First-principles data

## SrCu2Ga (R-3m), (11-20) facet, 6.3 Å film
PBEsol results
density of states within about 0.2 eV of the Fermi level: 0.626 states/eV per atom

## Au (Fm-3m)
LDA results
volume: 17 Å³/atom
expt.: volume 16.96 Å³/atom (diffraction)

## r-BN (R3m), sheet, 4 layers
rev-vdW-DF2 results
mean distance to the nearest neighbour: 1.449 Å
height between the outermost atoms: 9.814 Å
mean spacing of the layers: 3.271 Å

## wurtzite aluminium phosphide, (11-20) facet, 7.8 Å film
PBE results
surface energy: 0.8 J/m2

## barium hexafluorogermanate (BaGeF6) (R-3m), (11-20) facet, 11.2 Å film
PBE results
surface energy: 0.2 J/m2

## PdNiGe (P4/nmm), (001) facet, 18.6 Å film
PBEsol results
work function: 4.4 eV

## stannous oxide (SnO) (Pnma), sheet, 4 layers
rVV10 results
electron affinity: 3.4 eV
expt.: SnO (P4/nmm): electron affinity 3.8 eV (printed film about 4 nm thick, UPS)

## Zn2STe (P3m1), (11-20) facet, 8.1 Å film
HSE06@PBE results
calculated band gap: 2.9 eV
expt.: bulk ZnS0.5Te0.5 (alloy): band gap 2.36 eV

## Si5C3 (P-43m), Mn_Si center (next to 4 Si), 1 in 20
PBEsol results
substitution energy: 2.4 eV

## Fe6Co4NiPt (C2/m)
BLYP results
remark: doubtful: it includes the strain energy of another functional's geometry
formation energy: 0.0 eV/atom

## TaWSe4 (P-6m2), Bi substituting for Se (next to 3 Ta), 25% Bi
PBEsol results
density of states within about 0.4 eV of the Fermi level: 0.229 states/eV per atom

## Ga13Ge2 (R-3m), N_Ga center (next to 2 Ge), 1 in 26
r²SCAN results
remark: doubtful
substitution energy: 1.5 eV

## Ca2AgSi, (010) film, about 8 Å thick (on the ordered crystal's own axes), with Cd for the outermost Ag
PBE results
mean distance to the nearest neighbour: 2.855 Å
height between the outermost atoms: 6.513 Å
distance from a replaced site to the nearest atom of the rest of the film: 2.596 Å

## Ge5Si11 (Pm), neutral Si-on-Ge antisite (site 2 of 5), 32-atom cell, Ge-rich
MS2 results
remark: doubtful: it includes the strain energy of another functional's geometry
formation energy: 0.0 eV

## Pb4S2SeTe (R3m), (11-20) facet, 6.6 Å film
PBE results
calculated band gap: 0.7 eV

## WMo3S3Se5 (P3m1), As_S center (site 3 of 3), 1 in 9
PET-OMat-S+D3(BJ) (machine-learned potential) results
substitution energy: 1.6 eV